* Sn2Pb5Te7 (space group Immm), Immm ordering, 43% unlike pairs: DFT-HSE06 (remark: doubtful: it includes the strain energy of another functional's geometry) energy relative to the Immm order with 48% unlike pairs 0.180 meV/atom
* orthorhombic Al6Mn, -2.4% [010] uniaxial strain, lateral dimensions fixed: r²SCAN-L computed band gap 0.00 eV; vs experiment: unstrained Al6Mn (Cmcm): band gap = 0 eV (metallic, no gap)
* B4NP2Sb (space group Pm): optPBE-vdW density of states within about 0.2 eV of the Fermi level 0.062 states/eV per atom
* CdPb3Te4 (space group R-3m), (0001) in-plane biaxial strain of +1.2%: DFT-PBEsol hole mass (harmonic mean over directions) 0.223 m_e, energy relative to the unstrained cell 1.715 meV/atom, mean in-plane stress, positive in tension 0.716 GPa
* Cu5Ta (space group P4/mmm): DFT-r2SCAN energy of formation 0.07 eV/atom
* In2Ag2MgSr (space group P-3m1), +1% biaxial (0001) strain at constant perpendicular cell length: HSE12s (remark: doubtful) energy relative to the unstrained cell 2.209 meV/atom
* ordered Ag2Si0.5Ge0.5S3 (space group P1), +2% axial strain in the [100] direction: MACE-MPA-0 (machine-learned potential) volume 22.5 Å³/atom
* SnMn2ZnO6 (space group R3), FM spin arrangement: DFT-PBEsol lowest optical phonon at the zone centre (negative if imaginary) 113.3 cm⁻¹
* In2O3 (space group C2/m), (001) in-plane biaxial strain of -3%: DFT-r2SCAN (remark: doubtful) hole mass (harmonic mean over directions) 1.891 m_e
* ordered ZrPtSn0.25Ge0.25Si0.5 (space group Pm): PBE0-1/3 computed smallest direct gap 2.586 eV
* Lu2Si2O7 (space group Fd-3m): optPBE-vdW (remark: doubtful: it includes the strain energy of another functional's geometry) energy of formation -3.28 eV/atom
* NpCuPO (space group P4/nmm), +1.6% uniaxial strain along [001]: DFT-PBEsol volume 14.0 Å³/atom; vs experiment: unstrained NpCuPO (P4/nmm): volume = 14.57 Å³/atom (100 K, diffraction)
* Ru4OsCrHf6 (space group Immm): DFT-PBEsol energy of formation -0.59 eV/atom
* Bi2SnIn9 (space group P4/mmm): PET-OMat-S (machine-learned potential) volume 28.9 Å³/atom
* Ta2Co3NiSi6 (space group R3m): DFT-r2SCAN density of states within about 0.4 eV of the Fermi level 0.327 states/eV per atom
* SnCr2Nb6 (space group Imm2), (001) in-plane biaxial strain of +3%: DFT-r2SCAN reflectance at 589 nm 59.90 %, refractive index at 589 nm 3.590, extinction coefficient at 589 nm 3.840, refractive index at 193 nm 1.049, extinction coefficient at 193 nm 2.724
* La2SnCl2 (space group R-3m): optPBE-vdW computed smallest direct gap 0.479 eV
* HfSn5N8 (space group R-3m): GLLB-SC (remark: doubtful) hole mass (harmonic mean over directions) 1.236 m_e
* Sc2Ba2O5 (space group Pbam), at 2 GPa: PET-OMat-S (machine-learned potential) volume 15.8 Å³/atom
* HfTi2PdNi3P4 (space group Pm), at 6 GPa: DFT-r2SCAN lattice constant a 6.075 Å, lattice constant b 3.583 Å, lattice constant c 6.921 Å, density 7.502 g/cm³, mean distance to the nearest neighbour 2.315 Å, shortest distance from Ni to its first shell of neighbours 2.203 Å
* Zr2HfS2Te3Se (space group P1), Cm ordering, 44% unlike pairs: DFT-r2SCAN density of states within about 0.4 eV of the Fermi level 0.183 states/eV per atom
* C12H12S4 (space group P21/c): rVV10 (remark: without LO-TO splitting) top optical phonon 3025 cm-1
* SbCl5 (space group P63/mmc), at 1 GPa: DD-RSH-CAM computed smallest direct gap 4.607 eV
* AuNi2 (space group P-3m1), same cell size and shape as Rh2Au: r²SCAN-L density of states within about 0.2 eV of the Fermi level 1.140 states/eV per atom, mean Fermi velocity 2.934 10⁵ m/s, spin polarisation near the Fermi level -69.83 %, largest spin moment on one atom 0.761 μB
* CO2 (space group Pnma), at 1 GPa: HSE06+D3 lattice constant a 8.885 Å, lattice constant b 5.106 Å, lattice constant c 3.656 Å, density 1.762 g/cm³, mean distance to the nearest neighbour 1.162 Å, shortest distance from O to its first shell of neighbours 1.162 Å; vs experiment: CO2 (dry ice, Pa-3) at ambient pressure: density = 1560 kg/m³
* hcp Ar (space group P63/mmc), at 4 GPa: HISS computed smallest direct gap 11.79 eV, hole mass (harmonic mean over directions) 1.768 m_e; vs experiment: Ar (Fm-3m) at ambient pressure: band gap = 14.2 eV (exciton series limit in absorption and reflection)
* Au8Mo (space group I4/mmm): DFT-r2SCAN density of states within about 0.2 eV of the Fermi level 0.626 states/eV per atom
* Ta2La3N5O2 (space group I4/mmm): MACE-MPA-0 (machine-learned potential) lowest optical phonon at the zone centre (negative if imaginary) -42.85 cm⁻¹
* Cd3ZnSe4 (space group P-43m): MS-PBEl hole mass (harmonic mean over directions) 0.224 m_e
* SbGaF6 (space group R-3): SevenNet-0 (machine-learned potential) volume 15.9 Å³/atom
* Ga13C2 (space group R-3m): DFT-PBEsol (remark: without LO-TO splitting) top optical phonon 724 cm-1
* RbIBr6 (space group R-3m): DFT-PBEsol shear modulus (Hill average) 5.37 GPa, Young's modulus (Hill average) 13.77 GPa, elastic constant C11 13.12 GPa, elastic constant C12 5.75 GPa, elastic constant C13 11.77 GPa